First-principles data

orthorhombic niobium disilicide (NbSi$_{2}$) in #63, +1.2% equibiaxial strain in (001) by DFT-PBEsol → volume per atom 15.0 Å3/atom [measured: unstrained NbSi2 (P6222): volume 14.60 Å³/atom (diffraction)]
brownmillerite Sr2In2O5 in Ima2, +2% uniaxial strain along [001], other dimensions held by LMBJ → calculated energy gap 2.91 eV
monoclinic Tl$_{3}$In$_{2}$Cl$_{2}$Br$_{3}$ in #8, -2.4% equibiaxial strain in (001) by DFT-HSE06 → calculated direct band gap 2.444 eV, ΔE vs. the undeformed cell 3.200 meV/atom, mean biaxial stress (tension positive) -0.587 GPa
triclinic CoSnCl$_{2}$F$_{4}$ in #2 by HSEsol → net magnetic moment μ 0.38 μ_B/atom
rutile (titania) by DFT-r2SCAN → average electronic part of the relative permittivity 6.997, orientationally averaged refractive index in the long-wavelength limit 2.645, extraordinary minus ordinary refractive index 0.229 [measured: electronic permittivity 7.37 (rutile, weighted mean over directions), refractive index 2.7 (rutile, pigment), size of the birefringence 0.287 (rutile, at 589 nm)]
monoclinic ordered La$_{3}$PSe$_{1.5}$S$_{0.5}$ in #5 by BEEF-vdW (remark: doubtful: it includes the strain energy of another functional's geometry) → formation energy -1.95 eV/atom
orthorhombic Na$_{2}$TiO$_{3}$ in #44 by DFT-r2SCAN (remark: doubtful) → m$_{e}$* 4.08 m0
tetragonal Fr$_{2}$NbOF$_{5}$ in #107, uniaxial strain ∥ [100]: -4.5%, transverse dimensions constant by DFT-r2SCAN → ΔE vs. the undeformed cell 3.509 meV/atom, uniaxial stress (+ tensile, − compressive) -1.162 GPa
hexagonal NaAuF$_{2}$ in #194 by vdW-DF (remark: without LO-TO splitting) → highest phonon wavenumber at q = 0 (without LO–TO splitting) 368 cm⁻¹
CsCl-type TiRu by DFT (LDA) → calculated energy gap 0.00 eV [measured: band gap 0 eV (B2, a metal, no gap)]
CaV2Ga4 in I4/mmm by DFT-r2SCAN → formation energy -0.35 eV/atom
Ba2Pt in R-3m by DFT-PBEsol → bulk modulus B 15 GPa
Cs2GeCl5Br in I4mm by PBEsol+D3 → hole conductivity effective mass (directional harmonic mean) 1.111 m0, G$_{H}$ 9.63 GPa, Hill-averaged Young's modulus 24.71 GPa, elastic modulus C$_{11}$ 31.78 GPa, elastic modulus C$_{12}$ 9.60 GPa
orthorhombic ZrTaGa in #74 by DFT-PBEsol (remark: without LO-TO splitting) → highest phonon wavenumber at q = 0 (without LO–TO splitting) 288 cm⁻¹
rhombohedral ordered Rb$_{2}$S$_{0.5}$Se$_{0.5}$ in #166 by DFT-PBEsol → lowest Γ-point phonon frequency excluding acoustic modes (imaginary reported as negative) 43.83 cm⁻¹, average electronic part of the relative permittivity 3.343, orientationally averaged refractive index in the long-wavelength limit 1.828, extraordinary minus ordinary refractive index -0.001
monoclinic Hf$_{2}$TaWS$_{4}$Se$_{4}$ in #12 by HSE06+D3(BJ) → volume per atom 20.1 Å3/atom
cubic Sr$_{2}$Pb in #225 by HLE16 → m$_{e}$* 0.16 m0
tetragonal V$_{2}$Ga in #139 by DFT-PBEsol → bulk modulus B 173 GPa
beta1-Cu$_{3}$Al in #225, uniaxial strain ∥ [111]: +0.75% by EAM (force field) → ΔE vs. the undeformed cell 0.440 meV/atom, uniaxial stress (+ tensile, − compressive) 1.554 GPa
hexagonal platinum (Pt) in #194 by DFT-PBEsol → resistivity–mean free path product in the basal plane 3.707 10⁻¹⁶ Ω m², ρ$_{0}$ × λ (∥ c) 7.995 10⁻¹⁶ Ω m², E − E$_{fcc}$ 30.14 meV/atom
orthorhombic Li$_{3}$Cl$_{2}$At in #44 by optB88-vdW → formation energy -1.79 eV/atom
rhombohedral GdFClI in #160 by r²SCAN+D3(BJ) (remark: doubtful) → hole conductivity effective mass (directional harmonic mean) 0.714 m0
monoclinic BeAlSiP$_{3}$ in #9 by optPBE-vdW (remark: doubtful) → m$_{e}$* 0.43 m0
CrIn2SbO8 in Cmmm by DFT-r2SCAN → formation energy -1.70 eV/atom
trigonal ordered Sn$_{0.25}$Ge$_{0.75}$Pb$_{2}$ in #156 by DFT (LDA) → volume per atom 35.3 Å3/atom
monoclinic ordered Cu$_{2}$HgSi$_{0.5}$Ge$_{0.5}$S$_{4}$ in #6, uniaxial strain ∥ [100]: +0.5% by DFT-PBEsol → lowest Γ-point phonon frequency excluding acoustic modes (imaginary reported as negative) 33.35 cm⁻¹
orthorhombic V$_{5}$Si in #65 by DFT-PBEsol → bulk modulus B 203 GPa
L12 AgCu$_{3}$ in #221 by HSEsol → lowest Γ-point phonon frequency excluding acoustic modes (imaginary reported as negative) 130.2 cm⁻¹
trigonal Hg$_{2}$Cd$_{4}$S$_{3}$Se$_{3}$ in #156 by SevenNet-0 (machine-learned potential) → lowest Γ-point phonon frequency excluding acoustic modes (imaginary reported as negative) 18.04 cm⁻¹
tetragonal RbAgTe in #129 by DFT-PBEsol → volume per atom 31.5 Å3/atom
rhombohedral ZnAl$_{4}$As$_{4}$S in #160, ε$_{biax}$ = +2.4% in the (0001) plane, all other strains zero by DFT-HSE06 → calculated direct band gap 2.182 eV
cubic Ti$_{2}$VW in #225 by PET-OMat-S (machine-learned potential) (remark: without LO-TO splitting) → highest phonon wavenumber at q = 0 (without LO–TO splitting) 221 cm⁻¹